Computed values

At the PET-OMAD-S (machine-learned potential) level, Al4N3P (space group #215) shows a volume of 12.7 Å³/atom.

At the DFT-r2SCAN level, BiBa2KO (space group #123) (using the KBa2SbO cell parameters) shows a computed smallest direct gap of 0.539 eV.

At the DFT-r2SCAN level, GaCdInF6 (space group #149) (+3.6% biaxial strain parallel to (0001)) (remark: without LO-TO splitting) shows a top optical phonon of 493 cm-1.

At the SCAN+rVV10 level, barium aluminate (BaAl2O4) (space group #40) (-1% biaxial strain parallel to (001)) shows a volume of 14.5 Å³/atom. As measured, unstrained BaAl2O4 (P6322) has a volume of 14.82 Å³/atom (diffraction).

At the PET-OMat-S (machine-learned potential) level, Si2GeSn (space group #156) (under 0.5 GPa pressure) shows a volume of 24.5 Å³/atom.

At the DFT-PBEsol level, Cs2PbF2Cl2 (space group I4/mmm) (remark: without LO-TO splitting) shows a top optical phonon of 185 cm-1.

At the DFT-PBEsol level, Sr2Ir2GaSi (space group P4mm) shows a volume of 22.5 Å³/atom.

According to DFT-HSE06, Ag3NbSe2Te2 (space group Cmm2) (remark: without LO-TO splitting) has a top optical phonon of 294 cm-1.

According to rev-vdW-DF2, TiHf2S3 (space group #190) (remark: doubtful: it includes the strain energy of another functional's geometry) has an energy of mixing from TiS and HfS in the P-6m2 structure of -3.792 meV/atom.

According to DFT-r2SCAN, CaSrGe2Se4 (space group #10) (-1.2% biaxial strain parallel to (001)) (remark: without LO-TO splitting) has a top optical phonon of 210 cm-1.

At the DFT-r2SCAN level, ditantalum silicide (Ta2Si) (space group #140) (+3% equibiaxial strain in (001), other strain components zero) shows a mean distance to the nearest neighbour of 2.634 Å, a shortest distance from Ta to its first shell of neighbours of 2.689 Å and a longest distance from Ta to its first shell of neighbours of 3.359 Å.

According to PET-OMAD-S (machine-learned potential), cinnabar-type mercury telluride has a volume of 29.9 Å³/atom. As measured, HgTe (F-43m) has a volume of 33.85 Å³/atom (diffraction).

According to DFT-r2SCAN, TlCuMg4 (space group #97) has a density of states within about 0.2 eV of the Fermi level of 0.355 states/eV per atom.

According to DFT (LDA), Mo2W2S7Se (space group #156) has a computed smallest direct gap of 1.272 eV.

At the DFT-r2SCAN level, CdMg2O3 (space group #15) shows a mean distance from the Cd site to its 6 nearest neighbours of 2.291 Å.

According to AM05, Mg4Rb2KCsP4 (space group #107) has a computed band gap of 1.59 eV.

At the rigid-ion Morse (force field) level, NiBa3O4 (space group #167) (uniaxially strained by +2.4% along [11-20]) (remark: without LO-TO splitting) shows a top optical phonon of 630 cm-1.

According to PET-OMAD-S (machine-learned potential), In3Cu3NbTa (space group #99) has a bulk modulus of 122 GPa.

According to SevenNet-l3i5 (machine-learned potential), MgLaIr2Ge2 (space group P-3m1) has a volume of 18.7 Å³/atom.

At the DFT-r2SCAN level, CdSr2C3N6 (space group #12) shows a mean electron mass of 0.72 m_e.

According to DFT-r2SCAN, Mg4CdS4Se (space group #119) (-4.5% biaxial strain parallel to (110)) (remark: without LO-TO splitting) has a top optical phonon of 400 cm-1.

At the HSEsol level, Cu3AgCl4 (space group I-42m) shows a lowest optical phonon at the zone centre (negative if imaginary) of 32.85 cm⁻¹.

According to DFT (LDA), Ga2AlPSb2 (space group #119) has a transverse speed of sound in a polycrystal of 2.781 km/s and an elastic Debye temperature of 314.2 K.

At the PBEsol+SOC level, NiCo3GeSi3 (space group #146) shows a density of states within about 0.2 eV of the Fermi level of 0.396 states/eV per atom.